Computed values

With r²SCAN, we obtain for Na2YBiTe3Se (space group Pm) (-1% biaxial strain in the (010) plane) a lowest optical phonon at the zone centre (negative if imaginary) of 45.39 cm⁻¹, a mean electronic relative permittivity of 8.283 and a long-wavelength refractive index (mean over directions) of 2.878.

With r²SCAN, we obtain for ε-FeSi-type NiSi (remark: without LO-TO splitting) a top optical phonon of 391 cm⁻¹. As measured, NiSi (Pnma) has a highest zone-centre phonon of 398 cm⁻¹ (film, Raman scattering at room temperature).

With GGA-PBEsol, we obtain for monoclinic MnFeIr6Al4 (space group C2/m, No. 12) a density of states within about 0.4 eV of the Fermi level of 0.519 states/eV per atom, a spin polarisation near the Fermi level of -26.64 %, a highest zone-centre vibration of the computed cell of 397.9 cm⁻¹, a largest spin moment on one atom of 3.568 μB and an energy of mixing from MnIr3Al2 and FeIr3Al2 in the P-3m1 structure of -1.058 meV/atom.

With DFT-LDA, we obtain for ZnIn2SnP4 (space group I-42m) an elastic Debye temperature of 329.4 K.